Simulation summary

r2SCAN+D3(BJ) gives a neutral Se vacancy in Ta2Se (P4/nmm) (24-atom cell, Ta-rich) a formation enthalpy of 1.3 eV.
GGA-PBE predicts that the (110) surface of HfZrN2 (P4/mmm) (6.8 Å film) has an average distance from each atom to its closest neighbor of 2.221 Å, a distance between the top and bottom atomic planes of the slab of 4.803 Å and a shortest interatomic distance of 2.143 Å.
GGA-PBE predicts that SrCaHgSn (I-4m2) has a max. Γ phonon freq. (computed cell) of 158.8 1/cm and an excess enthalpy over a mechanical mixture of Fm-3m Sr2HgSn and Fm-3m Ca2HgSn of 8.762 meV atom⁻¹.
Measurements on Zr3N4 (I-43d) find a volume of 10.94 Å³/atom (diffraction). revPBE predicts that zirconium(IV) nitride (Fd-3m) has a cell volume per atom of 14 Å^3/atom.
GGA-PBEsol gives an In3GaAlSb5(11-20) slab (R3m) (slab thickness = 6.8 Å) a surface energy per unit area of 0.5 J/m^2.
LDA predicts that a Fe2CoPd(110) slab (P4/mmm) (slab thickness = 5.8 Å) (remark: doubtful: it includes the strain energy of another functional's geometry) has a surface energy per unit area of 2.5 J/m^2.
GGA-PBE gives MoSiC2 (P63mc) a lattice parameter a of 3.113 Å and a c of 11.19 Å.
GGA-PBEsol gives a PtAu(10-10) slab (R-3m) (slab thickness = 4.9 Å) a work function of 5.8 eV.
r²SCAN gives a PtNiAl3(11-20) slab (P3m1) (slab thickness = 4.1 Å) (remark: doubtful) a N(E) within ~0.2 eV of E_F of 0.496 states/eV per atom.
GGA-PBEsol gives Sc2PtCdZn2 (Amm2) a lattice parameter a of 8.707 Å, a unit cell dimension b of 5.335 Å, a c of 8.936 Å, a ρ of 8.451 g cm⁻³, an average distance from each atom to its closest neighbor of 2.683 Å and a mean interatomic distance between platinum and its 12 nearest neighbouring atoms of 2.867 Å.
PBEsol+SOC predicts that a slab model of the (0001) surface of Ni2In3 (thickness of about 11 Å, with substitution of the outermost In by Al) (remark: doubtful) has a N(E) within ~0.2 eV of E_F of 0.373 states/eV per atom.
r2SCAN+D3(BJ) predicts that an isolated sheet of In2Ga2SSe3 (Cm) (2L) has a hole conductivity effective mass (directional harmonic mean) of 3.027 m0.
GGA-PBE gives a CuAl2-type chromium diantimonide(101) slab (slab thickness = 8.6 Å) a surface energy per unit area of 0.6 J/m^2.
PBE+D3(BJ) gives a Cl substitutional on Se (Cl_Se) (site 1 of 6) in Mo2Se3Te (P3m1) (16.7% Cl-doped) a lattice parameter a of 3.313 Å, a c of 26.07 Å, an average bond length at the dopant site (3 nearest neighbors) of 2.573 Å and a relative change in volume per atom of -0.546 %.
HSE06 predicts that a lithium aluminum hydride(110) slab (P-43m) (slab thickness = 14.2 Å) has a computed minimum direct band gap of 5.154 eV.
r²SCAN predicts that a bismuth oxytelluride(101) slab (I4/mmm) (slab thickness = 7.7 Å) (remark: doubtful: it includes the strain energy of another functional's geometry) has a surface energy per unit area of 0.4 J/m^2.